DFT results

- ordered Hf0.5Zr0.5O2 [P-4m2], +1.2% equibiaxial strain in (100): DFT (PBE) volume 11.6 Å³ per atom
- GaAlPSb [Pmm2]: DFT (PBE) volume 25.2 Å³ per atom
- bcc chromium: DFT (PBE) volume 11.5 Å³ per atom [experimental value: volume = 11.99 Å³/atom (diffraction)]
- D019 GaTi3 [P63/mmc], -0.75% [11-20] uniaxial strain: AM05 volume 15.7 Å³ per atom [experimental value: unstrained GaTi3 (P63/mmc): volume = 16.54 Å³/atom (diffraction)]
- ZrSiO4 [C2/m]: PET-MAD-S 1.6 (machine-learned potential) volume 12.2 Å³ per atom [experimental value: ZrSiO4 (I41/amd): volume = 10.99 Å³/atom (diffraction)]
- zirconium niobium oxide ZrNbO4 [P4/mmm], +2.4% [001] uniaxial strain: DFT (r2SCAN) volume 10.8 Å³ per atom
- spinel Rh2CuS4 [Fd-3m]: DFT (LDA) volume 16.3 Å³ per atom [experimental value: volume = 16.76 Å³/atom (diffraction)]
- vanadium tantalum niobium carbide VTa2NbC4 [Pmm2], -1.5% [100] uniaxial strain: DFT (LDA) volume 10.2 Å³ per atom